Simulation summary

compound, symmetry, case, theory, remark, result, lab value
Al3P2As, Imm2, "(010) surface, 11.8 Å film", HSE06@PBE, -, electron affinity χ 4.16 eV, -
Hf2ZrCN2, Pm, -, r2SCAN, -, heat of formation -1.76 eV per atom, -
NbWS4, Pm, "sheet, 2 layers", LDA, -, electron work function 6.22 eV, -
Ga3Ir, P42/mnm, "(100) surface, 9.7 Å film", PET-OMat-S (machine-learned potential), -, surface energy 1.34 J m-2, -
WTaN2, P3m1, "(11-20) surface, 7.6 Å film", PBEsol, -, D(E) averaged from about 0.2 eV below to about 0.2 eV above EF 0.465 states/eV per atom, -
SnCoNb, I-4m2, "Ni_Co center, under -1.5% of biaxial strain in the (001) plane, 1 in 8", PBEsol, -, substitution energy 0.60 eV, -
C49 titanium disilicide, -, "(001) surface, 3.6 Å film", PBEsol, doubtful: it includes the strain energy of another functional's geometry, surface energy 1.95 J m-2, -
tetragonal sodium metatantalate, P4/mbm, -, MACE-MPA-0+D3(BJ) (machine-learned potential), -, heat of formation -2.86 eV per atom, "NaTaO3 (orthorhombic perovskite, Pnma): formation enthalpy = -1378 kJ/mol (powder, 298 K, oxide melt solution calorimetry with thermochemical cycle)"